- In5Ga2Sb7 (R3m), Te_Sb defect (site 6 of 7), doped with 4.76% tellurium: GGA-PBEsol (remark: doubtful) near-Fermi-level density of states (DOS, window half-width ≈ 0.4 eV) 0.097 states/eV per atom
- LiC (Immm), neutral Li_i defect, 32-atom simulation cell, Li-rich chemical potentials: rSCAN (remark: doubtful: it includes the strain energy of another functional's geometry) E_form 0.62 eV
- half-Heusler yttrium platinum bismuthide, neutral B_i defect, relative to the pure elements, supercell of 24 atoms: r²SCAN E_form 3.90 eV
- OsSbSe (P2_1/c), (001) facet, t_film = 8.8 Å: GGA-PBEsol specific surface energy 1.32 J/m^2
- β-Si3N4 (P63/m), O substituting for N (site 2 of 2), 4.17% O: GGA-PBEsol (remark: doubtful) total spin magnetic moment of the cell 0.408 μ_B, maximum atom-resolved spin moment 0.017 μ_B
- Rb2N2O3SeS2 (Pm): AM05 electron effective mass m* 1.25 m0
- ScPdZn (Cmcm), (100) facet, t_film = 6.4 Å: GGA-PBEsol work function Φ 4.00 eV
- Ga5P2As3 (R3m), (11-20) surface, 4.0 Å film: GGA-PBE nearest-neighbor distance averaged over all atoms 2.373 Å, film thickness t from the outermost nuclear positions 2.621 Å, minimum nearest-neighbour distance 2.310 Å
- MnCrGe2 (Fm-3m), (110) facet, t_film = 4.1 Å: DFT-LDA specific surface energy 1.21 J/m^2
- hcp cobalt, (0001) facet, t_film = 7.9 Å: GGA-PBE calculated band gap 0.00 eV [experiment: bulk Co (P63/mmc): band gap = 0 eV (a metal, no gap)]
- CdZn2S2Se (Imm2): Stillinger-Weber (force field) average volume per atom 22.3 Å³ per atom
- LiSrSb (Pnma), (010) surface, 4.7 Å film: GGA-PBEsol (remark: doubtful: it includes the strain energy of another functional's geometry) specific surface energy 0.73 J/m^2
- SrCu2Sb2 (P4/nmm): GGA-PBE average volume per atom 23.0 Å³ per atom
- ordered LiTa0.5Nb0.5O3 (R-3), (11-20) facet, t_film = 10.3 Å: GGA-PBEsol specific surface energy 1.11 J/m^2
- LaSiGeTaO8 (I-4m2), (100) facet, t_film = 6.9 Å: GGA-PBE (remark: doubtful: it includes the strain energy of another functional's geometry) specific surface energy 0.53 J/m^2
- magnesium silicon nitride (R3m), (11-20) facet, t_film = 6.2 Å: GGA-PBEsol specific surface energy 1.15 J/m^2
- vacancy-ordered double perovskite Rb2TiCl6 (Fm-3m), (111) surface, 11.8 Å film: PET-OMat-S (machine-learned potential) specific surface energy 0.04 J/m^2
- LaGaTe3 (P3m1): DFT-LDA calculated minimum direct energy gap 0.343 eV
- ordered W0.5Mo0.5S1.5Se0.5 (Cm), Fe_Mo defect (next to 5 S and 1 Se), site fraction 1/4: rev-vdW-DF2 total spin magnetic moment of the cell 2.003 μ_B, maximum atom-resolved spin moment 1.737 μ_B
- ordered Al0.5In0.5GaO3 (R3): PBE+D3(BJ) (remark: doubtful: it includes the strain energy of another functional's geometry) ΔEf -2.07 eV/atom
- Ga2Al4PAs5 (P3m1), Be_Al defect (site 1 of 4), doped with 6.25% beryllium: GGA-PBEsol a-axis lattice constant 3.972 Å, lattice constant c 19.45 Å, mean dopant-site bond length (CN = 4) 2.275 Å, ΔV_atom/V_atom -1.233 %
- CaZn2Sb2 (P-3m1): MACE-MPA-0 (machine-learned potential) average volume per atom 26.3 Å³ per atom [experiment: volume = 25.50 Å³/atom (diffraction)]
- Ta2Se (P4/nmm), (100) facet, t_film = 6.7 Å: MACE-MPA-0 (machine-learned potential) specific surface energy 1.65 J/m^2
- La3YO6 (Pm), F_O defect (site 6 of 6), doped with 8.33% fluorine: GGA-PBEsol (remark: doubtful) total spin magnetic moment of the cell 0.499 μ_B, maximum atom-resolved spin moment 0.041 μ_B
- TiSi2O6 (C2), Ga_Ti defect, site fraction 1/4: GGA-PBEsol calculated widest gap in the density of states around EF 4.176 eV, calculated gap between the highest occupied and lowest unoccupied levels 0.000 eV
- ordered Mg0.2Zn0.8O (C2/m), (100) facet, t_film = 4.3 Å: DFT-LDA electron affinity (EA) 5.15 eV [experiment: Mg0.2Zn0.8O (P63mc): electron affinity = 3.7 eV (film, UPS and UV-vis Tauc gap)]
- ordered Na0.25Li0.75VO3 (C2): WC (remark: doubtful: it includes the strain energy of another functional's geometry) mixing energy relative to NaVO3 and LiVO3 in the C2/c structure 1.211 meV/atom
- H4SnN2F2 (C2/m): vdW-DF-C09 (remark: doubtful) hole eff. mass (directional harmonic avg.) 0.996 m0
- HfSn3O8 (Cmmm), neutral Hf_Sn defect (site 2 of 2), relative to the pure elements, supercell of 24 atoms: LAK (remark: doubtful: it includes the strain energy of another functional's geometry) E_form -5.95 eV
- ordered Cd0.25Hg0.5Zn0.25Te (I-4), neutral Zn_Hg defect (site 2 of 2), relative to the pure elements, supercell of 32 atoms: GGA-PBEsol E_form -0.40 eV
- PtAuSn6Ge2 (P1): GGA-PBE (remark: doubtful: it includes the strain energy of another functional's geometry) mixing energy relative to PtAuSn8 and PtAuGe8 in the C222 structure 7.954 meV/atom
- Nb2W2MoS10, As_S defect (site 4 of 5) in a sheet, site fraction 1/20: GGA-PBEsol substitution energy E_sub 2.22 eV